DFT results

Formula & Symmetry & Case & Method & Remark & Result & experiment \\
\hline
Ge1 Ta1 Ti2 & No. 123 & - & r²SCAN+SOC & - & DOS within ~0.2 eV of E$_{F}$ 0.734 states/eV per atom; average Fermi velocity 3.038 10⁵ m/s & - \\
In2 S4 Te1 & No. 87 & neutral point defect V$_\text{Te}$, 28-site supercell, all Δμ = 0 relative to the elemental phases & DFT (r2SCAN) & - & defect formation energy 2.29 eV & - \\
Sc2Rh6B & Fm-3m & - & hybrid DFT (HSE06) & - & DOS within ~0.2 eV of E$_{F}$ 0.475 states/eV per atom & - \\
Al4 Cu1 Ti5(101) slab & No. 123 & film thickness 8.3 Å & hybrid DFT (HSE06) & - & calculated bandgap energy 0.00 eV & - \\
Co6Pd2Ni & C2/m & - & EAM (force field) & - & polycrystalline shear modulus in the Voigt-Reuss-Hill approximation 55.92 GPa; Hill Young's modulus E$_{H}$ 151.3 GPa; maximum zone-centre vibrational frequency of the computational cell 267.5 1/cm; polycrystalline Poisson's ratio ν (Hill average) 0.353; longitudinal wave velocity of the polycrystalline aggregate 5.078 km/s; transverse elastic wave velocity in the polycrystal 2.423 km/s & - \\
TbPtSb & F-43m & - & DFT (r2SCAN) & - & V/N 23.9 Å^3/atom & - \\
Ga2 Mn2 Si1(0001) slab & No. 164 & film thickness 10.0 Å & vdW-DF-cx & doubtful: it includes the strain energy of another functional's geometry & surface formation energy 1.88 J m-2 & - \\
As1 Cd1 Cs2 H1 & No. 11 & - & PET-OMat-S (machine-learned potential) & - & formation energy -0.32 eV atom⁻¹ & - \\
Ag2 Au1 & No. 189 & - & DFT (r2SCAN) & - & cell parameter a 8.035 Å; lattice parameter c 2.831 Å & - \\
Pt1 Rh3 V2 & No. 65 & - & DFT-PBEsol & doubtful: it relaxed to a cell whose proportions differ from the given one's by over 8% & DOS within ~0.4 eV of E$_{F}$ 0.945 states/eV per atom & - \\
Au2 Cu3 In1 Sn6 & No. 164 & - & PET-OMat-S (machine-learned potential) & without LO-TO splitting & highest optical phonon frequency at Γ 193 1/cm & - \\
HfZr2C2N & P3m1 & neutral O interstitial, 24-atom cell & DFT (r2SCAN) & - & DOS within ~0.4 eV of E$_{F}$ 0.143 states/eV per atom & - \\
ordered Ta$_{0.6}$Nb$_{0.4}$N & No. 187 & neutral point defect V$_\text{N}$ (next to 6 Nb), calculated in a cell of 40 atoms & hybrid DFT (HSE06) & - & DOS within ~0.4 eV of E$_{F}$ 0.143 states/eV per atom & - \\
Ga2Al3N5 & Imm2 & - & HISS & - & calculated widest DOS gap near the Fermi level E$_{F}$ 5.160 eV; calculated E$_{gap}$ (HOMO-LUMO) 5.160 eV & Al0.6Ga0.4N (alloy, wurtzite, P63mc): band gap = 4.72 eV (film, 295 K, optical transmission) \\
Nb1 O4 V1 & No. 15 & point defect Ni$_\text{V}$, 1 out of 4 & hybrid DFT (HSE06) & - & calculated E$_{gap}$ (HOMO-LUMO) 0.958 eV; total magnetization of the cell 7 Bohr magnetons; maximum spin magnetic moment on a single atom 1.724 Bohr magnetons & - \\
BaCu2S2 & Pnma & neutral Ba vacancy, 40-atom cell, from the pure elements & BEEF-vdW & doubtful: it includes the strain energy of another functional's geometry & defect formation energy 3.96 eV & - \\
Nb2 Pt3 S2 Se8 & No. 12 & - & r²SCAN+D3(BJ) & - & theoretical density 7.692 g/cm³; average nearest-neighbor distance ⟨d$_{NN}$⟩ 2.484 Å; cell parameter a 22.20 Å; b lattice parameter 3.592 Å; lattice parameter c 8.308 Å; conventional unit-cell parameter β 107.1 deg & - \\
ordered InP$_{0.5}$As$_{0.5}$(100) slab & No. 29 & film thickness 7.3 Å & HSEsol & - & calculated minimum direct energy gap 1.886 eV & - \\
4H-NbSe2 & P-6m2 & Rh substituting for Nb (site 2 of 3), 1 in 12 & DFT (LDA) & - & DOS within ~0.4 eV of E$_{F}$ 0.663 states/eV per atom & - \\
CaIrO3 & Cmcm & Se substituting for O (4-fold site), 1 in 18 & DFT (LDA) & - & DOS within ~0.4 eV of E$_{F}$ 0.535 states/eV per atom & - \\
Ba1 Pt4 Si4 & No. 87 & - & DFT (r2SCAN) & - & DOS within ~0.4 eV of E$_{F}$ 0.255 states/eV per atom & - \\
ordered Sn$_{0.6}$Si$_{0.4}$ & No. 8 & neutral point defect V$_\text{Sn}$ (site 5 of 6), calculated in a cell of 30 atoms & DFT (LDA) & - & DOS within ~0.4 eV of E$_{F}$ 0.236 states/eV per atom & - \\
Al2 Nb1 Rh1 Ru2(110) slab & No. 99 & film thickness 8.6 Å & GAM & - & DOS within ~0.2 eV of E$_{F}$ 0.624 states/eV per atom & - \\
As2 Ca1 Co1 Ru1(100) slab & No. 119 & film thickness 7.9 Å & hybrid DFT (HSE06) & - & workfunction 4.25 eV & - \\
Al3 As1 B2 P4 & No. 8 & point defect Si$_\text{Al}$ (next to 1 As and 3 P), 1 out of 21 & DFT (r2SCAN) & doubtful & energy of substitution 1.57 eV & - \\
P8 Si3 Sn1 Zn4 & No. 5 & - & PET-OMAD-S (machine-learned potential) & - & excess enthalpy over a mechanical mixture of I$\bar{4}$2d ZnSnP$_{2}$ and I$\bar{4}$2d ZnSiP$_{2}$ 13 meV per atom & - \\
F6 Pd1 Rb1 & No. 166 & - & r²SCAN+rVV10 & - & calculated bandgap energy 0.00 eV & - \\
Fe4 Mn1 Ni1 & No. 38 & - & DFT (LDA) & - & magnetization M 1.83 Bohr magnetons per atom & - \\
Ag4 Hf1 Mg5 & No. 123 & - & PET-OMAD-S (machine-learned potential) & - & lowest optical-branch frequency at the BZ center (negative for an imaginary mode) 48.29 1/cm & - \\
Cd3 S1 Se1 Te1(010) slab & No. 9 & film thickness 7.5 Å & DFT (r2SCAN) & - & calculated minimum direct energy gap 1.782 eV & - \\
Mg2 Rh3 W1 & No. 123 & neutral point defect W$_\text{Mg}$, calculated in a cell of 24 atoms & DFT-PBEsol & - & DOS within ~0.4 eV of E$_{F}$ 0.518 states/eV per atom & - \\
NiZnAs & P4/nmm & (001) surface, 22.1 Å film & DFT (r2SCAN) & - & DOS within ~0.2 eV of E$_{F}$ 0.507 states/eV per atom & - \\